Calculated properties

K4H2ClBr in P2/m
functional: DD-RSH-CAM
calculated E_g (direct): 6.724 eV

K2YBiS4 in P2/m, +2.25% [100] uniaxial strain
functional: evGW0@PBEsol
calculated E_g (direct): 3.373 eV

MgZnPbSnS4 in P2/m, -1.2% [010] uniaxial strain
functional: r²SCAN
remark: doubtful: the gap is so narrow that the bands may be crossed or inverted
calculated E_g (direct): 0.522 eV

Ba2SrIn2O6 in C2/m
functional: HSE06
calculated E_g (direct): 3.120 eV

Ca2ScTaO6 in R-3
functional: M11
calculated E_g (direct): 10.98 eV

K3HCl2 in P-3m1
functional: DSH
calculated E_g (direct): 7.573 eV

Li3MoO3F3 in R3
functional: HSE06
calculated E_g (direct): 5.748 eV

B-Ta2O5 in C2/c, -1% biaxial strain in the (001) plane
functional: PBEsol
calculated E_g (direct): 3.443 eV
experiment: unstrained Ta2O5 (Amm2): band gap = 4.0 eV (powder, diffuse reflectance)

NbRhSn half-Heusler, +1.5% [111] uniaxial strain
functional: r2SCANh
calculated E_g (direct): 1.552 eV

Al2B3N4As in Imm2, using the Al2B3N4P cell parameters
functional: HISS
calculated E_g (direct): 1.675 eV

C2F6S in P2_1/m
functional: PBEsol+D3(BJ)
calculated E_g (direct): 4.584 eV

In2AlGaP3As in Cm, ε_biax = -0.5% in the (010) plane
functional: TASK
calculated E_g (direct): 2.185 eV